Simulation summary

ZrAl3-type Pd3Tl, (114) slab by r²SCAN => surface energy 1.15 J/m2
monoclinic Ca3Mn6NaO16 [Cm, monoclinic] by r²SCAN (remark: the magnetic order is undecided) => largest atomic moment 2.51 μB, magnetisation 0.43 T, size of the spin polarisation at Fermi level 100 %, lead of parallel spins over the best other order -3 meV per magnetic atom
monoclinic BeCd2Te3 [Cc, monoclinic] by HSE => calculated band gap 2.26 eV
tetragonal CuNi11Se2Sn2Te2 [P4mm, tetragonal] by r²SCAN => formation energy -0.16 eV/atom
orthorhombic indium sesquioxide [Pna2_1, orthorhombic] by r2SCAN+rVV10 => formation energy -1.82 eV/atom [experiment: In2O3 (C-M2O3 type, Ia-3): formation enthalpy -926 kJ/mol (298 K)]
Tl2OsO5 [P21/c] by r²SCAN => density 7.85 g/cm³, energy above competing phases 35 meV/atom, cohesive energy 4.30 eV/atom
rhombohedral Ag3LiO12Ta4 [R3c, rhombohedral], (10-10) slab by r²SCAN => surface energy 0.97 J/m2
monoclinic CsLiNi12O18Ta2 [C2/m, monoclinic] by r2SCAN+U => shear modulus 29 GPa, Young's modulus 79 GPa
Ca2Sc8Pt9 [R-3m], compare: mixture by BEEF-vdW against the same mixture relaxed again => energy in BEEF-vdW above the mixture of its competing phases 16 meV per atom
hexagonal As4CuLi3Sr4 [P6_3/mmc, hexagonal], (10-10) slab by r2SCAN+rVV10 => surface energy 0.94 J/m2
RbIr2B2 [I4/mmm], (001) surface by r2SCAN+rVV10 => work function 1.62 eV
tetragonal Al2CuNaTe4 [I-4, tetragonal], (102) slab by r2SCAN+rVV10 => surface energy 0.44 J/m2
cubic europium titanium oxide by r²SCAN (remark: the magnetic order is undecided) => magnetic moment 0.00 μB/atom [experiment: EuTiO3 (perovskite, slightly tetragonal at low temperature, I4/mcm): saturation moment per atom 1.346 μB (powder, SQUID magnetometry)]
cubic Ca3GaO [Pm-3m, cubic], (211) slab by GGA-PBEsol => work function 2.76 eV
hexagonal Cs2PdS [P6_3/mmc, hexagonal] by r²SCAN => formation energy -0.72 eV/atom
Be2PoTe [Pna21] by r²SCAN => electronic permittivity by r2SCAN 7.51
Ti12N13 [P-3m1] by r2SCAN+rVV10 => magnetic moment 0.00 μB/atom
YScZn2P2O2 [R3m] by HSE => volume 15.6 Å³/atom
orthorhombic IrNi2 [Immm, orthorhombic] by r²SCAN => shear modulus 118 GPa, Young's modulus 306 GPa
orthorhombic HNi2 [Pbcn, orthorhombic], (100) slab, slab: large by RPBE => adsorption energy of H by RPBE -0.57 eV
triclinic Be7HgTe8 [P1, triclinic] by r²SCAN => density 5.55 g/cm³, energy above competing phases 26 meV/atom, cohesive energy 3.23 eV/atom
Mo7N13 [P-3m1], (0001) surface by r2SCAN+rVV10 => surface energy 1.50 J/m2
orthorhombic CNTi2 [Pmma, orthorhombic] by r²SCAN => bulk modulus 281 GPa
triclinic CeHf3O8 [P1, triclinic] by r²SCAN => density 9.43 g/cm³, energy above competing phases 56 meV/atom, cohesive energy 7.54 eV/atom